DFT results

According to DFT (PBEsol), BaCa3P4As4 in Cm has a formation energy of -0.73 eV/atom.
At the MACE-MPA-0 (machine-learned potential) level, Sr3ZnMg3Si2 in P-62m shows a B0 of 41 GPa.
At the DFT-LDA level, TiPtNiZn in F222 shows a V/N of 13.0 Å^3/atom.
According to DFT (PBEsol), CdHgVO4 in Cm (remark: without LO-TO splitting) has a maximum zone-center phonon frequency (no LO-TO splitting) of 820 cm-1.
At the DFT (PBEsol) level, YCu4Zn2 in I4/mmm shows a B0 of 118 GPa.
At the r2SCAN+rVV10 level, Co3Ge2 in R-3m shows a formation energy of -0.04 eV/atom.
According to MGGAC, In4GaAs4Sb in R3m has a calculated Eg^dir of 0.922 eV.
According to DFT (PBEsol), Al5As4Sb in I-4m2 (remark: doubtful) has a static dielectric constant κ of 12.2.
According to HSE06 hybrid DFT, Ca2PdNiZn in Imm2 (+1.5% biaxial strain in the (001) plane) has a calculated electronic band gap of 0.00 eV.
According to DFT (PBEsol), zinc telluride (ZnTe) (+0.75% biaxial strain in the (111) plane) has a lowest ω_opt(Γ) (< 0 if imaginary) of 177.7 cm-1, a lattice thermal conductivity (κxx + κyy + κzz)/3 at 300 K of 21.06 W/(m K), a lattice thermal conductivity perpendicular to the c axis at 300 K of 20.86 W/(m K), a lattice contribution to the c-axis thermal conductivity at 300 K of 21.45 W/(m K) and a directionally averaged lattice thermal conductivity at 300 K without isotope scattering of 22.16 W/(m K). In the lab, unstrained ZnTe (F-43m) shows a thermal conductivity of 0.18 W/(cm K) (300 K, lattice part) and a thermal conductivity of 18 W/(m K) (300 K). In the lab, unstrained ZnTe (cubic, F-43m) shows a thermal conductivity of 0.18 W/(cm K) (300 K).
At the r2SCAN meta-GGA level, CSi3 in P-6m2 (+0.75% biaxial strain in the (0001) plane) (remark: without LO-TO splitting) shows a maximum zone-center phonon frequency (no LO-TO splitting) of 756 cm-1.
According to r2SCAN meta-GGA, TaMo2WN2 in P4mm has an electronic density of states near the Fermi level (within about 0.4 eV) of 0.334 states/eV per atom and a max. Γ phonon freq. (computed cell) of 605.7 cm-1.